Computed values

fcc Ca (space group No. 225), -4.5% (001) biaxial strain; PBE+D3(BJ); atomic volume 39 A^3/atom [expt.: unstrained Ca (Fm-3m): volume = 43.93 Å³/atom (298 K, diffraction)]